Simulation summary

Task: estimate the r2SCAN meta-GGA result for Cs2TiSnMo2O8(AsO4)2 in P-1.
Answer: energy of formation -2.0 eV per atom

Task: estimate the r2SCAN+rVV10 result for tetragonal Br₅GaSn₂ in #140.
Answer: energy of formation -0.7 eV per atom

Q: What does r2SCAN meta-GGA give for trigonal B₃Lu₃N in #164?
A: The energy of formation is -1.0 eV per atom.

Q: What does DFT (PBEsol) give for hexagonal HfZn₂ in #194?
A: The energy of formation is -0.2 eV per atom.

Task: estimate the HSE06 hybrid DFT result for triclinic Ca₂O₇V₂ in #2.
Answer: energy of formation -2.9 eV per atom
Measurements on it find a formation enthalpy of -3083 kJ/mol (298 K, Kubaschewski's thermochemical tables).

Task: estimate the DFT (PBEsol) result for orthorhombic H₄LiPd₃ in #55.
Answer: energy of formation -0.3 eV per atom

Q: What does r2SCAN+U give for tetragonal FeO₂Zn in #115?
A: The energy of formation is -1.5 eV per atom.

Task: estimate the r2SCAN meta-GGA result for monoclinic As₁₀P₂Ru₄Th in #12.
Answer: energy of formation -0.6 eV per atom

Task: estimate the r2SCAN meta-GGA result for monoclinic AgCuSb₂Se₄ in #11.
Answer: energy of formation -0.2 eV per atom

Task: estimate the HSE06+D3 result for rhombohedral GaInTe₂ in #160.
Answer: energy of formation -0.4 eV per atom

Q: What does r2SCAN meta-GGA give for Li12MgZn12In4Ge16 in I-43m?
A: The energy of formation is -0.1 eV per atom.

Q: What does r2SCAN meta-GGA give for cubic Ir₂MnSe₄ in #227?
A: The energy of formation is -0.5 eV per atom.

Q: What does HSE06 hybrid DFT give for MgBeMn2Al4Mo3O16 in P3m1?
A: The energy of formation is -2.5 eV per atom.

Q: What does r2SCAN meta-GGA give for NaLaSn2(P2S6)2 in P1?
A: The energy of formation is -0.8 eV per atom.

Q: What does r2SCAN meta-GGA give for trigonal F₁₁H₄Tm₅ in #164?
A: The energy of formation is -3.4 eV per atom.

Task: estimate the r2SCAN meta-GGA result for V2WC3 in P63/mmc.
Answer: energy of formation -0.4 eV per atom

Task: estimate the r2SCAN meta-GGA result for hexagonal B₄N₄Rb in #187.
Answer: energy of formation -1.2 eV per atom

Task: estimate the r2SCAN meta-GGA result for monoclinic Nb₂RuS₆ in #8.
Answer: energy of formation -1.1 eV per atom

Task: estimate the DFT (PBEsol) result for rhombohedral Al₄Cu₂Ru in #166.
Answer: energy of formation -0.4 eV per atom

Q: What does HSEsol give for Ba5Hf4S13 in I4/mmm?
A: The energy of formation is -2.1 eV per atom.

Q: What does r2SCAN meta-GGA give for CsAsTeO6 in P312?
A: The energy of formation is -1.4 eV per atom.

Task: estimate the r2SCAN+rVV10 result for InAsS in Pnma.
Answer: energy of formation -0.5 eV per atom

Task: estimate the r2SCAN meta-GGA result for tetragonal B₂O₆PRb in #122.
Answer: energy of formation -2.5 eV per atom

Task: estimate the r2SCAN+rVV10 result for monoclinic F₃Sn in #15.
Answer: energy of formation -2.7 eV per atom

Task: estimate the r2SCAN meta-GGA result for tetragonal O₂Ta₃ in #123.
Answer: energy of formation -1.5 eV per atom

Task: estimate the r2SCAN+U result for rhombohedral LiO₆VWY in #146.
Answer: energy of formation -2.7 eV per atom

Q: What does DFT (PBEsol) give for ScGaO3 in Pna21?
A: The energy of formation is -2.8 eV per atom.

Task: estimate the HSE06 hybrid DFT result for tetragonal PdPt₂Se₃ in #135.
Answer: energy of formation -0.5 eV per atom

Q: What does r2SCAN meta-GGA give for monoclinic S₅Zr₄ in #12?
A: The energy of formation is -1.8 eV per atom.

Q: What does r2SCAN meta-GGA give for orthorhombic B₂BeN₂O in #36?
A: The energy of formation is -1.7 eV per atom.

Q: What does HSEsol give for orthorhombic BaO₄Zn₃ in #36?
A: The energy of formation is -1.9 eV per atom.

Task: estimate the r2SCAN meta-GGA result for orthorhombic B₆NaSi in #64.
Answer: energy of formation -0.1 eV per atom